DFT results

With optB88-vdW, we obtain for BaTiSi₃O₉ [P6̄c2, No. 188] a cell length a of 6.675 Å and a lattice parameter c of 9.847 Å. As measured, BaTiSi3O9 (P-6c2) has a = 6.61, c = 9.73 Å.
Calculations on Pb₇O₄(BO₃)Br₃ [C2/c, No. 15] with vdW-DF-cx yield a cell length a of 16.075 Å, a b-axis lattice constant of 8.954 Å, a lattice parameter c of 21.186 Å and a crystallographic angle β of 96.93 deg.
With revTPSS, we obtain for C40 chromium disilicide a cell length a of 4.363 Å and a lattice parameter c of 6.309 Å. Measurements on it find a = 4.42 Å (γ hP9).
Calculations on CaCl2-type calcium bromide [Pnnm, No. 58] with GGA-PBEsol yield a cell length a of 6.512 Å, a b-axis lattice constant of 6.844 Å and a lattice parameter c of 4.297 Å. As measured, it has a = 6.584, b = 6.871, c = 4.342 Å (diffraction, on the paper's own axes).